Q: What does DFT (PBEsol) give for β-MoB$_{2}$ (R$\bar{3}$m, rhombohedral) ((0001) biaxial strain, ε = +1%)?
A: The ρ$_{ab}$ (phonon-limited, 300 K) is 13.09 μΩ cm, the 300 K lattice-scattering resistivity along c is 6.408 μΩ cm, the λ$_{e}$-ph is 0.376 and the mean free path of electrons at 300 K is 9.829 nm.
Experiment gives unstrained MoB2 (hexagonal, P6/mmm) a resistivity of 45 μΩ cm. Experiment gives unstrained MoB2 (phase not stated) a resistivity of 45 μΩ cm (293 K).

Task: estimate the DFT-LDA result for cubic ZnLa (Pm$\bar{3}$m, cubic) (at 4 GPa).
Answer: density of states within about 0.2 eV of the Fermi energy 0.925 states/eV per atom and mean Fermi speed 4.911 10⁵ m/s

Q: What does DFT (PBEsol) give for tetragonal GaBP$_{2}$ (P$\bar{4}$m2, tetragonal) ((001) biaxial strain, ε = +1%)?
A: The volume per atom is 15.7 Å³/atom.

Q: What does LDA+SOC give for tetragonal Pt$_{2}$Mo$_{5}$W (P$\bar{4}$m2, tetragonal) (remark: doubtful: it includes the strain energy of another functional's geometry)?
A: The heat of formation is -0.10 eV per atom.

Task: estimate the DFT (PBEsol) result for rock-salt ZrN (Fm-3m).
Answer: bulk modulus 270 GPa
In the lab, ZrN (Fm-3m) shows a bulk modulus of 249 GPa (cubic rocksalt).

Task: estimate the vdW-DF-cx result for zinc-blende InP (F$\bar{4}$3m, cubic) (at 3 GPa).
Answer: volume per atom 25.0 Å³/atom
When InP (F-43m) at ambient pressure is measured, the volume is 25.03 Å³/atom (diffraction).

Q: What does DFT (PBEsol) give for D022 Al$_{3}$Ti (at 1.5 GPa)?
A: The bulk modulus is 118 GPa.
As measured, Al3Ti (I4/mmm) at ambient pressure has a bulk modulus of 97 GPa (ultrasonic pulse echo).

Task: estimate the r2SCAN meta-GGA result for AlCu (P63/mmc).
Answer: volume per atom 13.2 Å³/atom
Measurements on AlCu (C2/m) find a volume of 14.03 Å³/atom (diffraction).

Task: estimate the SevenNet-0 (machine-learned potential) result for hexagonal MoZr$_{3}$N$_{4}$ (P$\bar{6}$m2, hexagonal).
Answer: second-order elastic constant C$_{44}$ 76.75 GPa, polycrystalline Poisson's ratio ν (Hill average) 0.353, isotropic aggregate V$_{P}$ 6.747 km/s, polycrystalline shear wave velocity 3.220 km/s and Debye characteristic temperature from elastic data 475.5 K

Q: What does DFT (PBE) give for trigonal Al$_{2}$ScN$_{3}$ (P3m1, trigonal)?
A: The volume per atom is 12.0 Å³/atom.

Task: estimate the r2SCAN meta-GGA result for hexagonal Mo$_{2}$SbP (P$\bar{6}$m2, hexagonal) (at the lattice parameters of Mo$_{2}$AsP).
Answer: computed bandgap 0.00 eV

Q: What does PET-OMat-S (machine-learned potential) give for rhombohedral LaAlO3 (R-3c) (+0.5% biaxial strain in the (0001) plane)?
A: The volume per atom is 11.2 Å³/atom.
As measured, unstrained LaAlO3 (R-3c) has a volume of 11.05 Å³/atom (diffraction).